First-principles data

PET-MAD-S 1.6 (machine-learned potential) run on NaTl (I41/amd) (remark: doubtful) finished: cell volume per atom = 26.3 A^3/atom [expt.: NaTl (Fd-3m): volume 25.97 Å³/atom (diffraction)]
PET-OMat-S (machine-learned potential) run on GeC3Si6 (Cm, No. 8) finished: cell volume per atom = 14.4 A^3/atom
rev-vdW-DF2 run on ordered W0.5Mo0.5Se0.5Te1.5 (P3m1, No. 156), -1% biaxial strain in the (0001) plane finished: cell volume per atom = 23.7 A^3/atom
SevenNet-l3i5 (machine-learned potential) run on B2 RuTi, +0.8% biaxial strain in the (110) plane finished: cell volume per atom = 14.8 A^3/atom [expt.: unstrained RuTi (Pm-3m): volume 14.42 Å³/atom (diffraction)]
revPBE+D3(BJ) run on In2Ge2O7 (Fd-3m, No. 227) finished: cell volume per atom = 10.8 A^3/atom [expt.: In2Ge2O7 (C2/m): volume 12.54 Å³/atom (diffraction)]
r2SCAN+D3(BJ) run on Ge2CO2 (I-4m2), +1% biaxial strain in the (001) plane finished: cell volume per atom = 11.8 A^3/atom
SevenNet-0 (machine-learned potential) run on FeLa2NaO6 (R-3, No. 148), +2% biaxial strain in the (11-20) plane finished: cell volume per atom = 13.1 A^3/atom
r2SCAN+rVV10 run on Pd2LaGe2 (I4/mmm, No. 139) finished: cell volume per atom = 19.3 A^3/atom